Simulation summary

| Compound | Space group | Case | experiment | Theory | Result |
|---|---|---|---|---|---|
| Pd5Ni | P4/mmm | (110) surface, 5.8 Å film | - | r²SCAN | work function 4.94 eV |
| Ti₄Co₇Ge₆ | Im-3m | neutral Vac_Co (6-fold site), 34-atom simulation cell, with respect to the elemental phases | - | GGA-PBEsol | formation energy 2.09 eV |
| β-gallium(II) sulfide | - | - | band gap 2.59 eV (beta polytype, hexagonal, 77 K) | LDA | calculated widest gap near the Fermi level 1.482 eV; calculated gap between filled and empty levels 1.482 eV |
| V₄NiRh₃ | Amm2 | - | - | PET-OMat-S (machine-learned potential) | energy of mixing from VRh and VNi in the Cmmm structure 6.522 meV/atom |
| Ti2WRh | - | (110) film, about 9 Å thick, with Hf for the outermost Ti | - | r²SCAN | work function 4.40 eV |
| NdRu₂Ge₂ (100) surface | I4/mmm | 8.4-Å-thick slab | - | GGA-PBEsol | surface energy 2.08 J/m² |
| KInS₂ | Pna2₁ | - | KInS2 (C2/c): volume 27.91 Å³/atom (diffraction) | GGA-PBEsol | volume 27.7 Å³ per atom |
| Ag₂GeTe₃ | Cc | - | Ag2GeTe3 (phase not stated): band gap 0.25 eV (existence of the compound disputed) | HSE06 | calculated widest gap near the Fermi level 0.357 eV; calculated gap between filled and empty levels 0.357 eV |